Task: estimate the HSE06+D3 result for FrO3Sb (space group Fd-3m, No. 227).
Answer: theoretical band gap 1.42 eV

When Zn4Si2O7(OH)2·H2O (Imm2) is measured, the formation enthalpy is -3865 kJ/mol for Zn4Si2H4O10 (298.15 K, melt solution calorimetry).
Q: What does DFT-r2SCAN give for hemimorphite (Zn4Si2O7(OH)2·H2O)?
A: The formation energy from the elements is -1.88 eV atom⁻¹.

Q: What does VASP (r2SCAN) give for GaP containing 5×10¹⁶ magnesium atoms/cm³ at a strain of +0.52%?
A: The binding energy is 45.3 meV, the RMS radius is 2.47 nm and the freeze-out temperature T_f is 146 K.

Q: What does HSE06 defect levels and relaxation energies in a Poisson and trap-rate device model give for three-coordinate F next to Sn in the HfO2 layer of a HfO2 (5 nm)/SiO2 (3.4 nm) gate stack?
A: The MW is 3.92 V, the base-10 logarithm of the retention time t_ret in s is 6.83 and the log₁₀ of the erasing time in s is -1.08.